Computed values

Experiment gives CsMgCl3 (P63/mmc) a band gap of 8.5 eV. DFT (PBE) predicts that hexagonal CsMgCl3 in P6_3/mmc, hexagonal has a computed VBM–CBM gap of 5.11 eV.